DFT results

Task: estimate the r2SCAN result for the (001) surface of Pt2Ni (No. 141) (d_slab = 11.4 Å).
Answer: mean NN distance 2.649 Å, film thickness measured between the outermost atomic centers 9.656 Å and minimum interatomic distance 2.618 Å

Task: estimate the PBEsol+D3(BJ) result for the (110) surface of cubic Li2S (d_slab = 16.1 Å).
Answer: surface energy σ 0.9 J m⁻²

Task: estimate the PBEsol result for YScHg4 (No. 2) (remark: doubtful: the cells may differ in a second way, such as a distortion that only some of them made, so their differences needn't come from the stated change).
Answer: density of states within about 0.4 eV of the Fermi energy 0.674 states/eV per atom

Task: estimate the r2SCAN result for the (10-10) surface of Ti6Pb2O (P-3m1) (15.4 Å film).
Answer: density of states within about 0.2 eV of the Fermi energy 0.990 states/eV per atom

Q: What does PBEsol+D3 give for the (100) surface of NaMg2InSe4 (No. 121) (d_slab = 9.4 Å)?
A: The calculated band-gap energy is 1.3 eV.

Task: estimate the PBEsol result for the (0001) surface of FeCu2Al4 (No. 166) (d_slab = 13.2 Å).
Answer: vacuum work function 4.3 eV

Q: What does PET-OMat-S (machine-learned potential) give for the (11-20) surface of MnFeCoNi (P3m1) (4.9 Å film)?
A: The surface energy σ is 2.5 J m⁻².

Q: What does PBEsol give for Se substituting for P in InAl3N3P (P3m1) (1 in 4)?
A: The density of states within about 0.4 eV of the Fermi energy is 0.078 states/eV per atom.

Task: estimate the BEEF-vdW result for the point defect Mo_Pd (q = 0) in MoPd12 (No. 204) (supercell of 26 atoms).
Answer: density of states within about 0.4 eV of the Fermi energy 1.013 states/eV per atom

Task: estimate the WC result for the point defect V_Ni (q = 0) in Zr2Pt3NiSi4 (No. 115) (40-atom cell, chemical potentials of the pure elements) (remark: doubtful: it includes the strain energy of another functional's geometry).
Answer: formation energy 1.7 eV

Task: estimate the PET-OMat-S (machine-learned potential) result for the point defect V_Ti (q = 0) (site 1 of 2) in Ti2GaGe3 (No. 38) (54-atom cell, chemical potentials of the pure elements).
Answer: formation energy 2.2 eV

Task: estimate the r²SCAN+SOC result for the (101) surface of Mg4Pt5Cu (No. 123) (d_slab = 11.6 Å).
Answer: vacuum work function 3.8 eV

Q: What does r²SCAN+D3(BJ)-ATM+SOC give for CsBr2 (C2/m)?
A: The calculated band-gap energy is 2.2 eV.

Task: estimate the r2SCAN result for the (110) surface of NbPt3Al2 (No. 123) (d_slab = 8.0 Å).
Answer: density of states within about 0.2 eV of the Fermi energy 0.550 states/eV per atom

Q: What does r2SCAN give for Li2SnS3 (No. 15)?
A: The unit cell dimension a is 6.421 Å, the length of lattice vector b is 11.12 Å and the c is 12.45 Å.
When it is measured, a = 6.396, b = 11.086, c = 12.405 Å (single crystal, 296 K, single-crystal X-ray diffraction, on the paper's own axes).

Q: What does PBEsol give for the point defect V_C (q = 0) (next to 6 Ta) in Ta2W3C5 (No. 187) (40-atom cell, chemical potentials of the pure elements)?
A: The formation energy is 1.0 eV.